crystal	symmetry	system	measured	theory	result
Cd$_4$Cl$_4$S$_4$Si	F-43m	-	-	HSE06 hybrid DFT	calculated band gap 2.09 eV
tristrontium silicate (Sr$_3$SiO$_5$)	P4/ncc	-	-	an estimate of Ce³⁺'s light (r²SCAN+U ΔSCF and a learned potential's force constants, scaled to measurement)	estimated energy of Ce³⁺'s 5d-4f emission 2.58 eV
CuLi$_{24}$P$_4$Zn$_7$	P3m1	-	-	r2SCAN meta-GGA	bulk modulus 40 GPa
Al$_2$IrOsZn	I4mm	-	-	r2SCAN meta-GGA	formation energy -0.56 eV per atom
BaKMoO$_6$Sc	P6$_3$mc	-	-	r2SCAN meta-GGA	shear modulus 48 GPa; Young's modulus 125 GPa
Ga$_3$GeTa$_2$	Amm2	-	-	r2SCAN meta-GGA	density 11.09 g/cm³; cohesive energy 4.96 eV/atom; states at Fermi level 0.218 per eV per atom
GaLiSn	P6$_3$mc	-	-	r2SCAN meta-GGA	volume 20.9 Å³ per atom
CsMgTe$_3$Y	Cmcm	-	-	r²SCAN+rVV10	magnetic moment 0.00 μB per atom
Sc2GaTe	P63/mmc	(0001) surface	-	r2SCAN meta-GGA	surface energy 1.03 J/m²
LaN$_3$Sr	Cmcm	He$_{\mathrm{i}}$ center	-	r2SCAN meta-GGA	binding energy of one added He atom -0.85 eV; volume that one added He atom takes up 20.2 Å³; change of the cell's net moment with one He atom added 0.00 μB
Hf4Co7Si4	P-43m	elements: metals	-	r2SCAN meta-GGA	energy of the cheapest swap of two unlike atoms 3.00 eV
Ag$_7$Ca$_4$Co$_{15}$Mn$_6$O$_{42}$	P3	-	-	r²SCAN+U+rVV10	barrier to sliding 0.62 meV/Å²
Be$_4$CdPo$_5$	I-4	-	-	SCAN	calculated band gap 1.32 eV
CoTi$_2$(103) surface	I4/mmm	-	-	r2SCAN meta-GGA	work function 4.12 eV
Ca$_4$InLi$_2$O$_8$Tl	P4mm	-	-	HSE06 hybrid DFT	calculated least direct gap 1.50 eV; calculated band gap with spin-orbit coupling 1.48 eV
SrSnSiO5	C2/c	-	-	HSE06 hybrid DFT	calculated least direct gap 5.30 eV; density 5.04 g/cm³; energy above competing phases 15 meV/atom
Ca$_7$K$_2$	P-3m1	-	-	r²SCAN+rVV10	largest atomic moment 0.10 μB; magnetisation 0.00 T; size of the spin polarisation at Fermi level 0.00 %
PbBi2O4	I4/mmm	-	-	r²SCAN+rVV10	volume 17.8 Å³ per atom
CuRbS$_3$Zr(100) surface	Pnma	-	-	r2SCAN meta-GGA	ionization energy 1.44 eV
SrThSb	I4/mmm	-	-	r²SCAN+rVV10	bulk modulus 50 GPa
Cu$_2$O$_4$Ra	P4/mnc	-	-	r²SCAN+U	formation energy -1.33 eV per atom
FLaO$_3$Si	P-62c	-	-	r2SCAN meta-GGA	density 4.92 g/cm³; energy above competing phases 26 meV/atom; cohesive energy 6.62 eV/atom
Co$_2$CuMn$_2$Sb$_2$	P-4m2	-	-	r2SCAN meta-GGA	formation energy -0.09 eV per atom
Br$_2$CTi$_2$	R-3m	-	-	r²SCAN+rVV10	magnetic moment 0.00 μB per atom
GdIr$_3$Sn$_2$	P6mm	-	-	r2SCAN meta-GGA	volume 20.0 Å³ per atom
NaCa3AlAs2Se2	P2/m	neutral Se vacancy, Se-rich	-	r²SCAN+rVV10	formation energy 5.19 eV
potassium metavanadate (KVO$_3$)	Pbcm	-	bulk modulus = 84.7 GPa (single crystal, linear P-V fit, diamond-anvil single-crystal XRD)	r2SCAN meta-GGA	bulk modulus 32 GPa
Au$_2$N$_6$Ti$_7$	P-3m1	-	-	r2SCAN meta-GGA	magnetic moment 0.00 μB per atom
lanthanum scandium gallium garnet (La$_3$Sc$_2$Ga$_3$O$_{12}$)	Ia-3d	-	-	DFT (PBEsol)	magnetic moment 0.00 μB per atom
Hf$_{12}$MgN$_6$S$_{12}$(0001) surface	P-31m	-	-	r2SCAN meta-GGA	work function 3.51 eV
BCMoTa(010) surface	Cmcm	-	-	r2SCAN meta-GGA	adsorption energy of whole H2O in r2SCAN -0.84 eV
AlSi23C23N	Pm	-	-	r2SCAN meta-GGA	density 3.22 g/cm³; energy above competing phases 27 meV/atom; cohesive energy 6.38 eV/atom